Q: What does PBEsol give for B2 CoGa (space group Pm-3m)?
A: The volume per atom is 11.4 A^3/atom.
Experiment gives CoGa (Pm-3m) a volume of 11.98 Å³/atom (diffraction).

Q: What does MACE-MPA-0+D3(BJ) (machine-learned potential) give for alpha-CuInSe2 (under uniaxial strain of -1% in the [001] direction)?
A: The volume per atom is 24.4 A^3/atom.
In experiments on unstrained CuInSe2 (I-42d), the volume is 24.24 Å³/atom (diffraction).

Task: estimate the LDA result for CdZn2Te3 (space group P3m1).
Answer: volume per atom 29.5 A^3/atom

Task: estimate the LDA result for rock-salt SnSe (space group Fm-3m).
Answer: volume per atom 25.5 A^3/atom
As measured, it has a volume of 27.27 Å³/atom (diffraction).

Q: What does PET-OMat-S+D3(BJ) (machine-learned potential) give for KLaNBr (space group R3m) (+0.8% biaxial strain in the (11-20) plane)?
A: The volume per atom is 25.2 A^3/atom.

Task: estimate the PBE result for WCo7 (space group Pmm2) ((100) biaxial strain, ε = +1%).
Answer: volume per atom 11.5 A^3/atom

Q: What does r2SCAN give for W3C (space group Pnma)?
A: The volume per atom is 13.1 A^3/atom.

Q: What does PET-MAD-S 1.6+D3(BJ) (machine-learned potential) give for InTe (space group C2/m) (remark: doubtful: it relaxed to a cell whose proportions differ from the given one's by over 8%)?
A: The volume per atom is 32.4 A^3/atom.
Experimentally, InTe (Fm-3m) has a volume of 29.22 Å³/atom (diffraction).

Q: What does PET-OMat-S (machine-learned potential) give for K4SrSe2I2 (space group P4/mmm)?
A: The volume per atom is 47.9 A^3/atom.

Q: What does r²SCAN+rVV10 give for WMoTe4 (space group P-6m2)?
A: The volume per atom is 25.8 A^3/atom.

Task: estimate the rev-vdW-DF2 result for AuYO2 (space group P4mm).
Answer: volume per atom 14.1 A^3/atom

Q: What does GFN1-xTB (tight binding) give for Ga3AlAs4 (space group P3m1) ((0001) biaxial strain, ε = +1.5%)?
A: The volume per atom is 24.0 A^3/atom.

Q: What does SevenNet-0 (machine-learned potential) give for rock-salt HfC ((001) biaxial strain, ε = +1%)?
A: The volume per atom is 12.8 A^3/atom.

Q: What does MEAM (force field) give for bcc Ni?
A: The volume per atom is 10.9 A^3/atom.
Experimentally, Ni (Fm-3m) has a volume of 10.94 Å³/atom (293 K, diffraction).

Task: estimate the PBEsol result for CoF2 (space group P42/mnm) (-3% biaxial strain in the (001) plane).
Answer: volume per atom 11.1 A^3/atom
In experiments on unstrained CoF2 (P42/mnm), the volume is 11.68 Å³/atom (diffraction).

Q: What does r2SCAN give for HfTiMo2 (space group P2/m) (at a pressure of 4.5 GPa)?
A: The volume per atom is 16.6 A^3/atom.